We ran LAK on Cs$_{2}$ScI$_{5}$ (P4/mmm) (+0.75% uniaxial deformation along [001]) (remark: doubtful) and found that its hole eff. mass (directional harmonic avg.) is 0.891 m_0.
We ran r2SCAN meta-GGA on Ti$_{2}$MoNi (P4/mmm) and found that its bulk modulus K is 171 GPa.
When Sn4Zn2S3Se3 (C2/m) (at 6 GPa) is calculated with r2SCAN meta-GGA, the cell volume per atom is 21.2 A^3/atom.
When Co$_{2}$AgCu (Pmma) is calculated with SevenNet-l3i5 (machine-learned potential), the energy relative to the ordered P4mm structure is -12.79 meV/atom.
When CaBr$_{2}$ (R-3m) (in the unit cell of SrBr$_{2}$) is calculated with MS1, the hole eff. mass (directional harmonic avg.) is 1.269 m_0.
When C20H14F4O4 (P-1) (at 1 GPa) is calculated with HSE06+D3(BJ), the theoretical smallest valence-to-conduction band gap at the same k-point is 3.520 eV.
When TiCo7 (Fm-3m) is calculated with DFT-LDA, the net magnetic moment μ is 0.98 μB/atom.
We ran DFT (PBEsol) on Ag$_{2}$AuCu$_{5}$ (Amm2) (under 5 GPa) and found that its power reflection coefficient at 589 nm is 71.37 %, its index of refraction at 589 nm is 1.133, its absorption index k at 589 nm is 3.359, its index of refraction at 193 nm is 1.204 and its absorption index k at 193 nm is 1.433.
We ran BEEF-vdW on Y$_{3}$Ga$_{7}$ (Cmmm) and found that its electronic density of states near the Fermi level (within about 0.2 eV) is 0.448 states/eV per atom.
When Pb$_{3}$GeO (Pm-3m) is calculated with HSE06 hybrid DFT (remark: doubtful), the electronic density of states near the Fermi level (within about 0.2 eV) is 0.227 states/eV per atom.
When HfGaIr2 (Fm-3m) is calculated with HSE03, the cell volume per atom is 15.7 A^3/atom.
When BiTe (Fm-3m) is calculated with SCAN, the formation energy per atom is -0.02 eV/atom. In the lab, BiTe (P-3m1) shows a formation enthalpy of -34 kJ/mol (298 K, EMF of concentration cells).
When BaCu$_{2}$P$_{2}$ (P4/nmm) is calculated with r2SCAN-L (remark: doubtful), the electronic density of states near the Fermi level (within about 0.2 eV) is 0.412 states/eV per atom.
We ran rev-vdW-DF2 on CN$_{2}$OSe$_{2}$ (P2$_{1}$2$_{1}$2$_{1}$) and found that its mass density is 3.261 g/cm^3, its average nearest-neighbor distance ⟨d$_{NN}$⟩ is 1.548 Å, its a is 4.398 Å and its ⟨d$_{NN}$⟩ (Se site, 2-fold coordination) is 1.780 Å.
We ran DFT (PBEsol) on La$_{5}$Ag$_{4}$Cd (P4/mmm) (+2% equibiaxial strain in (001)) (remark: doubtful) and found that its E$_{strained}$ − E$_{unstrained}$ is 1.958 meV/atom.
We ran DFT-LDA on C$_{14}$H$_{14}$B$_{2}$N$_{2}$O$_{12}$Pt (P-1) (under 4.5 GPa) and found that its theoretical smallest valence-to-conduction band gap at the same k-point is 1.014 eV.
We ran r2SCAN meta-GGA on LaCoSn (P4/nmm) (remark: doubtful) and found that its bulk modulus K is 59 GPa.
When VCu$_{2}$Ge (I4/mmm) is calculated with PET-OMat-S (machine-learned potential), the bulk modulus K is 113 GPa.
When ZrSi$_{6}$C$_{3}$Ge$_{4}$ (Imm2) is calculated with r2SCAN meta-GGA, the mass density is 4.179 g/cm^3, the average nearest-neighbor distance ⟨d$_{NN}$⟩ is 2.129 Å, the a is 3.395 Å, the lattice parameter b is 3.614 Å, the c-axis length is 37.98 Å and the ⟨d$_{NN}$⟩ (Zr site, 2-fold coordination) is 2.152 Å.
We ran PET-OMAD-S+D3(BJ) (machine-learned potential) on LiHf$_{2}$N$_{3}$ (P-3m1) and found that its formation energy per atom is -1.77 eV/atom.
We ran DFT (PBEsol) on Al$_{3}$Te$_{2}$ (R-3m) and found that its electronic density of states near the Fermi level (within about 0.2 eV) is 0.309 states/eV per atom, its Voigt–Reuss–Hill shear modulus is 26.36 GPa, its modulus of elasticity (Hill average) is 68.22 GPa, its C$_{11}$ is 84.06 GPa, its C$_{12}$ is 26.78 GPa and its C$_{13}$ is 47.19 GPa.
We ran r2SCAN meta-GGA on Rb2SeCl4Br2 (I4/mmm) and found that its effective mass of electrons is 0.50 m_0.
We ran r2SCAN+D3(BJ) on K2Ga2S3Se (R3m) and found that its electronic density of states near the Fermi level (within about 0.2 eV) is 0.561 states/eV per atom.
We ran DFT (PBEsol) on Sr$_{5}$N$_{2}$Se$_{2}$ (C2/m) (under 4 GPa) and found that its effective mass of electrons is 0.25 m_0.